When F6 Hf1 Zn1 in R3̄, No. 148 is calculated with PBEsol+U, the computed band gap is 6.84 eV.

When As3 Sb1 Si2 Zn2 in C2, No. 5 is calculated with B1WC, the computed band gap is 1.42 eV.

When Ba3 Ca1 O4 in Cmmm, No. 65 is calculated with r²SCAN+D3(BJ), the computed band gap is 2.15 eV.

We ran TASK on BN in F-43m (+0.75% shear strain between [110] and [001]) and found that its computed band gap is 5.40 eV. When unstrained BN (zincblende, F-43m) is measured, the band gap is 6.4 eV (300 K, indirect).

When Mg2 Pt1 Si1 in P6₃/mmc, No. 194 (on the lattice of Mg2PtAl) is calculated with r²SCAN, the computed band gap is 0.00 eV.

We ran N12-SX on Au1 Ca1 Ga1 Pd1 in R3m, No. 160 and found that its computed band gap is 0.00 eV.

When β-TeO₃ is calculated with HSE06, the computed band gap is 2.92 eV. When it is measured, the band gap is 3.1 eV (reanalysis of a published diffuse reflectance spectrum).

We ran r²SCAN+SOC on Ag2 Mg1 Zn3 in P6/mmm, No. 191 and found that its computed band gap is 0.00 eV.

When Pd1 Sn2 in Fm3̄m, No. 225 (+3% uniaxial strain along [001]) is calculated with HSE06, the computed band gap is 0.00 eV. In experiments on unstrained Pd1 Sn2 (I41/acd), the band gap is 0 eV (a metal, no gap).

When Mn1 Pt1 in Pm3̄m, No. 221 (on the lattice of NiMn) is calculated with HSE12, the computed band gap is 0.00 eV. Experiment gives unstrained Mn1 Pt1 (P4/mmm) a band gap of 0 eV (metallic, no gap).

When Co1 Nb1 Ta1 in Imma, No. 74 is calculated with HSE06, the computed band gap is 0.00 eV.

We ran r²SCAN on Mn3Pt in Pm-3m and found that its computed band gap is 0.00 eV. Experiment gives Mn3Pt (cubic L1_2, Pm-3m) a band gap of 0 eV (metallic, no gap).

We ran PBEsol on Al5 Nb1 Ti2 in Pmm2, No. 25 and found that its computed band gap is 0.00 eV.

We ran HISS on As1 Ga8 P7 in F4̄3m, No. 216 and found that its computed band gap is 2.37 eV.

We ran HSE06 on Al2 In1 P3 in Imm2, No. 44 (at 2 GPa) and found that its computed band gap is 2.19 eV.

When LiScSn2O6 in R3 (+2.4% uniaxial strain along [0001], other dimensions held) is calculated with HSE06, the computed band gap is 4.17 eV.